Simulation summary

Calculations on KLaBiTaO6 [#99] with GGA-PBEsol yield a ρ of 7.045 g cm⁻³, an average nearest-neighbor distance of 2.164 angstrom, a unit-cell parameter a of 3.996 angstrom, a unit-cell edge length c of 9.801 angstrom and an average nearest-neighbor distance at the 6-coordinate Bi site of 2.434 angstrom. With r2SCAN meta-GGA, we obtain for NaScHf2O6 [Amm2] a ρ of 6.420 g cm⁻³, an average nearest-neighbor distance of 2.033 angstrom, a unit-cell parameter a of 8.101 angstrom, a unit cell dimension b of 5.600 angstrom, a unit-cell edge length c of 5.940 angstrom and an average nearest-neighbor distance at the 20-coordinate Na site of 3.246 angstrom. With GGA-PBE, we obtain for WHfS4 [#82] a ρ of 5.127 g cm⁻³, an average nearest-neighbor distance of 2.295 angstrom, a unit-cell parameter a of 5.537 angstrom, a unit-cell edge length c of 10.37 angstrom and an average nearest-neighbor distance at the 4-coordinate Hf site of 2.425 angstrom. With GGA-PBEsol, we obtain for Co3Si [#194] (spins alternating (0001) planes) a ρ of 8.434 g cm⁻³ and an average nearest-neighbor distance of 2.407 angstrom. Calculations on WTa5N6 [C2/m] with GGA-PBE yield a ρ of 15.03 g cm⁻³, an average nearest-neighbor distance of 2.227 angstrom, a unit-cell parameter a of 12.81 angstrom, a unit cell dimension b of 2.914 angstrom, a unit-cell edge length c of 7.756 angstrom and a β angle of the conventional unit cell of 116.5 degrees. Calculations on NbTiO4 [#65] with GGA-PBEsol yield a ρ of 5.143 g cm⁻³, an average nearest-neighbor distance of 1.981 angstrom, a unit-cell parameter a of 6.623 angstrom, a unit cell dimension b of 6.761 angstrom, a unit-cell edge length c of 2.953 angstrom and a min. NN distance for Nb of 2.010 angstrom. Calculations on Ni [#225] with GGA-PBE yield a ρ of 8.969 g cm⁻³, an average nearest-neighbor distance of 2.486 angstrom, a unit-cell parameter a of 3.516 angstrom and an average nearest-neighbor distance at the 12-coordinate Ni site of 2.486 angstrom. As measured, Ni (Fm-3m) has a density of 8.9 g/cm³ (fcc, 298 K) and a = 3.52 Å (fcc, 298 K). Calculations on L12 CuNi3 with GGA-PBEsol yield a ρ of 9.394 g cm⁻³, an average nearest-neighbor distance of 2.465 angstrom, a unit-cell parameter a of 3.486 angstrom and an average nearest-neighbor distance at the 12-coordinate Cu site of 2.465 angstrom. Calculations on zinc-blende GaP [F-43m] with GGA-PBE yield a ρ of 4.007 g cm⁻³, an average nearest-neighbor distance of 2.384 angstrom, a unit-cell parameter a of 5.506 angstrom and an average nearest-neighbor distance at the 4-coordinate Ga site of 2.384 angstrom. Experiment gives it a density of 4.13 g/cm³ (theoretical density) and a = 5.451 Å (cubic, 300 K). With GGA-PBEsol, we obtain for HfVO4 [#119] a ρ of 6.560 g cm⁻³, an average nearest-neighbor distance of 1.955 angstrom, a unit-cell parameter a of 3.860 angstrom, a unit-cell edge length c of 9.968 angstrom and a min. NN distance for V of 1.935 angstrom. Calculations on rock-salt LaS [Fm-3m] with GGA-PBEsol yield a ρ of 5.792 g cm⁻³, an average nearest-neighbor distance of 2.905 angstrom, a unit-cell parameter a of 5.809 angstrom and an average nearest-neighbor distance at the 6-coordinate S site of 2.905 angstrom. Experimentally, LaS (Fm-3m) has a density of 5.61 g/cm³ (x-ray) and a = 5.854 Å (cubic). With GGA-PBE, we obtain for CrTeMoO9 [#38] a ρ of 4.204 g cm⁻³, an average nearest-neighbor distance of 1.777 angstrom, a unit-cell parameter a of 3.656 angstrom, a unit cell dimension b of 5.495 angstrom, a unit-cell edge length c of 16.50 angstrom and an average nearest-neighbor distance at the 6-coordinate Cr site of 1.874 angstrom. Calculations on Sn5ZnO6 [Cm] with GGA-PBEsol yield a ρ of 5.723 g cm⁻³, an average nearest-neighbor distance of 2.082 angstrom, a unit-cell parameter a of 13.85 angstrom, a unit cell dimension b of 3.296 angstrom, a unit-cell edge length c of 11.02 angstrom and a β angle of the conventional unit cell of 119.4 degrees. Calculations on Ir2N [Fm-3m] with GGA-PBEsol yield a ρ of 17.66 g cm⁻³, an average nearest-neighbor distance of 2.300 angstrom, a unit-cell parameter a of 5.311 angstrom and an average nearest-neighbor distance at the 8-coordinate N site of 2.300 angstrom. With GGA-PBEsol, we obtain for SiSn [P63mc] a ρ of 4.538 g cm⁻³, an average nearest-neighbor distance of 2.590 angstrom, a unit-cell parameter a of 4.222 angstrom, a unit-cell edge length c of 6.960 angstrom and an average nearest-neighbor distance at the 4-coordinate Sn site of 2.594 angstrom. With GGA-PBEsol, we obtain for Ti3Nb3SnSb [#146] a ρ of 7.807 g cm⁻³, an average nearest-neighbor distance of 2.671 angstrom, a unit-cell parameter a of 7.406 angstrom, a unit-cell edge length c of 8.904 angstrom and an average nearest-neighbor distance at the 14-coordinate Ti site of 3.030 angstrom. With GGA-PBE, we obtain for CaIn2SbP [#186] a ρ of 4.840 g cm⁻³, an average nearest-neighbor distance of 2.819 angstrom, a unit-cell parameter a of 4.292 angstrom, a unit-cell edge length c of 18.17 angstrom and an average nearest-neighbor distance at the 6-coordinate Sb site of 3.035 angstrom. With GGA-PBE, we obtain for GaAlP2 [#115] a ρ of 3.157 g cm⁻³ and an average nearest-neighbor distance of 2.382 angstrom. With r2SCAN meta-GGA, we obtain for Ti2CGa MAX phase a ρ of 5.401 g cm⁻³, an average nearest-neighbor distance of 2.288 angstrom, a unit-cell parameter a of 3.071 angstrom, a unit-cell edge length c of 13.36 angstrom and an average nearest-neighbor distance at the 12-coordinate Ga site of 2.947 angstrom. When it is measured, a = 3.063, c = 13.312 Å (single crystal, X-ray diffraction). Calculations on TiTaC2 [#166] with GGA-PBEsol yield a ρ of 10.05 g cm⁻³, an average nearest-neighbor distance of 2.179 angstrom, a unit-cell parameter a of 3.095 angstrom, a unit-cell edge length c of 15.11 angstrom and an average nearest-neighbor distance at the 6-coordinate Ti site of 2.173 angstrom. With GGA-PBEsol, we obtain for CrPbSTe [R3m] (remark: not the ground state) a ρ of 7.670 g cm⁻³, an average nearest-neighbor distance of 2.685 angstrom, a unit-cell parameter a of 3.511 angstrom, a unit-cell edge length c of 25.49 angstrom and an average nearest-neighbor distance at the 6-coordinate Cr site of 2.520 angstrom. Calculations on Ba2CuS3 [#174] with GGA-PBE yield a ρ of 3.385 g cm⁻³, an average nearest-neighbor distance of 2.509 angstrom, a unit-cell parameter a of 7.254 angstrom, a unit-cell edge length c of 4.676 angstrom and a first-shell ⟨d⟩ at the S site of 2.222 angstrom. With GGA-PBEsol, we obtain for HfTiN2 [#160] a ρ of 8.073 g cm⁻³, an average nearest-neighbor distance of 2.012 angstrom, a unit-cell parameter a of 3.335 angstrom, a unit-cell edge length c of 16.29 angstrom and an average nearest-neighbor distance at the 4-coordinate Ti site of 1.998 angstrom. Calculations on BeCo2Si [#225] with GGA-PBEsol yield a ρ of 6.886 g cm⁻³, an average nearest-neighbor distance of 2.298 angstrom, a unit-cell parameter a of 5.307 angstrom and an average nearest-neighbor distance at the 8-coordinate Be site of 2.298 angstrom.